DFT results

formula; symmetry; measured; theory; volume [Å³ per atom]
AuCrSe2; R-3m; -; r2SCAN+rVV10; 22.0
YIrC; Pmmm; -; r2SCAN+rVV10; 16.4
BaPdBi3; I4mm; -; DFT-r2SCAN; 31.8
Ni4P11; Cm; -; DFT-r2SCAN; 15.3
KNaSO4; P3; KNaSO4 (P3m1): volume 13.96 Å³/atom (diffraction); DFT-r2SCAN; 13.8
Cd4P5I; I-4; -; DFT-r2SCAN; 25.1
Mg2Cu2GeSi; P4mm; -; DFT-r2SCAN; 16.0
LaRh4Si6; P-6m2; -; DFT-r2SCAN; 15.2
Sr2Mg2CuP3; P63/mmc; -; DFT-r2SCAN; 22.2
AcSiH; Cmcm; -; DFT-r2SCAN; 20.4
Ca3In2As4; Pnnm; -; r2SCAN+rVV10; 25.5
UHf3C4; I4/mmm; -; DFT-r2SCAN; 13.2
K2ZnSnSe4; I-42m; -; DFT-r2SCAN; 27.6
Hg3(BO3)2 (mercury(II) orthoborate); R-3c; volume 13.55 Å³/atom (293 K, diffraction); r2SCAN+rVV10; 13.2
NaSnP; P6_3mc; -; rev-vdW-DF2; 26.2
PbPdO2; Imma; volume 15.05 Å³/atom (diffraction); rev-vdW-DF2; 15.3
BiSCl (bismuth sulfochloride); Pnma; volume 25.33 Å³/atom (diffraction); optB86b-vdW; 27.4
SnTe (tin telluride); R-3m; SnTe (Fm-3m): volume 31.11 Å³/atom (diffraction); DFT-r2SCAN; 35.7
CsAgHg3O4; P-42m; -; DFT-r2SCAN; 22.1
RbIClF; P2_1/m; -; r2SCAN+rVV10; 30.3
YbGa3; I4/mmm; -; DFT-r2SCAN; 19.3
CaH; P4/nmm; -; vdW-DF3-opt2; 20.3
EuCl2; Fm-3m; -; r2SCAN+rVV10; 27.3
Ti2O3F; P4/mmm; -; r2SCAN+rVV10; 10.4
NiTi2S4; Fd-3m; -; DFT-r2SCAN; 17.1
MgBe2As2; P-3m1; -; HSE06+D3; 15.0
Ra2ZnTeO6; Fm-3m; -; DFT-r2SCAN; 14.2
LuThRh8B8; P-4m2; -; DFT-r2SCAN; 11.8
BaTh2C6; C2/m; -; vdW-DF3-opt2; 17.0
SnP2S6; R3; -; r2SCAN+rVV10; 22.6
Y2Cu2In; P4/mbm; -; DFT-r2SCAN; 21.1
Bi2O2S; Pnnm; -; r2SCAN+D4; 17.7